eta-AuSn4 (space group Ccce), (001)-plane biaxial strain: -0.5% by revTPSS => average volume per atom 24.6 Å^3/atom; vs measured: unstrained AuSn4 (Aea2): volume 24.84 Å³/atom (diffraction)
Al6N5P (space group P3m1) by PET-MAD-S 1.6 (machine-learned potential) => average volume per atom 11.7 Å^3/atom
Cu3Se2 (space group Cmm2), (001)-plane biaxial strain: -1.2% by DFT (r2SCAN) => average volume per atom 17.2 Å^3/atom; vs measured: unstrained Cu3Se2 (P-421m): volume 17.54 Å³/atom (diffraction)
BaSi (space group Cmcm), at 1 GPa by DFT (PBEsol) => average volume per atom 29.6 Å^3/atom; vs measured: BaSi (Cmcm) at ambient pressure: volume 30.97 Å³/atom (diffraction)
K2Na3Ag3Se4 (space group Cm), -1% biaxial strain in the (001) plane by DFT (PBE) => average volume per atom 28.6 Å^3/atom
ordered Ga0.75Al0.25P (space group P-4m2) by DFT (r2SCAN) => average volume per atom 20.3 Å^3/atom
wurtzite CdS (space group P63mc) by DFT-LDA => average volume per atom 24.2 Å^3/atom; vs measured: volume 25.12 Å³/atom (diffraction)
Pb2GeSiO8 (space group Cmm2) by DFT (PBEsol) => average volume per atom 11.2 Å^3/atom
SnSi3 (space group P3m1), +0.8% uniaxial strain along [11-20] by GFN1-xTB (tight binding) => average volume per atom 24.2 Å^3/atom
La2BiAlO6 (space group Fm-3m) by DFT (r2SCAN) => average volume per atom 13.7 Å^3/atom
ordered CdS0.5Te0.5 (space group Cm), (010)-plane biaxial strain: +3% by DFT (PBEsol) => average volume per atom 30.1 Å^3/atom
VTaCSi (space group R3m), -1.2% biaxial strain in the (0001) plane by MACE-MPA-0 (machine-learned potential) => average volume per atom 12.9 Å^3/atom
alumina (space group R3m), (0001)-plane biaxial strain: -0.75% by DFT (r2SCAN) => average volume per atom 8.9 Å^3/atom; vs measured: unstrained Al2O3 (R-3c): volume 8.48 Å³/atom (diffraction)
ordered Ba0.5Sr0.5TiO3 (space group Amm2) by MACE-MPA-0 (machine-learned potential) => average volume per atom 12.9 Å^3/atom
ordered W0.5Mo0.5Te2 (space group Pm) by rVV10 => average volume per atom 27.1 Å^3/atom
magnesium silicon phosphide (space group Pna2_1) by MACE-MPA-0 (machine-learned potential) => average volume per atom 21.2 Å^3/atom; vs measured: MgSiP2 (I-42d): volume 20.65 Å³/atom (diffraction)
HfNiGe (space group F-43m) by DFT (r2SCAN) => average volume per atom 16.4 Å^3/atom
ordered W0.5Mo0.5S2 (space group P-6m2) by DFT-LDA => average volume per atom 17.1 Å^3/atom
bismuth chromite (space group R32), uniaxial strain ∥ [0001]: -1% by DFT (PBEsol) => average volume per atom 12.6 Å^3/atom; vs measured: unstrained BiCrO3 (C2/c): volume 11.77 Å³/atom (80 K, diffraction)
Hf3NbS8 (space group P2/m) by r2SCAN+D3(BJ) => average volume per atom 21.4 Å^3/atom
MoCrB8 (space group C2/m), uniaxial strain ∥ [010]: +1.6% by PET-OMat-S (machine-learned potential) => average volume per atom 8.1 Å^3/atom
ordered Hg0.25Zn0.75Te (space group P3m1) by DFT (r2SCAN) => average volume per atom 30.2 Å^3/atom
ordered W0.5Mo0.5S0.75Se1.25 (space group Cm), (100)-plane biaxial strain: -1% by PET-OMat-S+D3(BJ) (machine-learned potential) => average volume per atom 18.7 Å^3/atom
Y2Sc2InGa2N7 (space group Imm2), (010)-plane biaxial strain: +1% by MACE-MPA-0 (machine-learned potential) => average volume per atom 12.4 Å^3/atom